Calculated properties

Experiment gives GeF2 (P212121) a volume of 16.73 Å³/atom (diffraction).
Task: estimate the rev-vdW-DF2 result for GeF$_{2}$ (germanium(II) fluoride) [P$\bar{3}$m1].
Answer: average volume per atom 15.4 Å³/atom

In experiments on SrHgGeSe4 (Ama2), the density is 5.814 g/cm³ (orthorhombic, 153 K, calculated from the unit cell).
Q: What does r²SCAN+rVV10 give for SrHgGeSe$_{4}$ [Ama2]?
A: The crystallographic density D$_{x}$ is 5.78 g/cc, the decomposition energy (negative if stable) is -13 meV atom⁻¹ and the atomisation energy per atom is 3.42 eV per atom.

Q: What does vdW-DF3-opt2 give for Bi$_{4}$CdSe$_{7}$ [P$\bar{3}$m1]?
A: The heat of formation is -0.41 eV per atom.

Q: What does r²SCAN give for Sc$_{2}$CBr [P6$_{3}$/mmc]?
A: The heat of formation is -1.19 eV per atom.

Q: What does r²SCAN, from the optical spectrum give for YMgAl [P$\bar{6}$2m]?
A: The plasma frequency of the Drude term is 1.82 eV.

Q: What does r²SCAN+rVV10 give for MgIn2Se4 [Fd-3m] (remark: without LO-TO splitting)?
A: The top zone-centre optical mode is 267 1/cm.

Task: estimate the r²SCAN result for TaNiGe [Pnma].
Answer: average volume per atom 14.0 Å³/atom

Task: estimate the r²SCAN result for BiI2Br [Imm2].
Answer: hole DOS mass 5.23 m_0, splitting between the top two valence bands at the VBM 0.35 eV and smallest energy separation to the next band among states near the valence band maximum 0.10 eV

Q: What does r²SCAN give for RuCu2AlSi [P4/mmm]?
A: The crystallographic density D$_{x}$ is 7.65 g/cc, the atomisation energy per atom is 4.86 eV per atom and the total DOS at the Fermi energy is 0.192 per eV per atom.

Task: estimate the a learned potential, quasi-harmonic to first order, on a structure that the potential relaxed and DFT didn't result for Mg2Ir5ZnB2 [No. 127].
Answer: MLIP-predicted c-axis CTE at room temperature 7.5 ppm/°C

Q: What does HSE give for SnICl [P6$_{3}$mc]?
A: The theoretical lowest direct bandgap is 2.82 eV.

As measured, NbSiAs (P4/nmm) has a superconducting temperature of 8.2 K.
Q: What does anisotropic Eliashberg theory in r²SCAN give for NbSiAs [P4/nmm]?
A: The anisotropic Eliashberg T$_{c}$ (r2SCAN) is 0.0 K.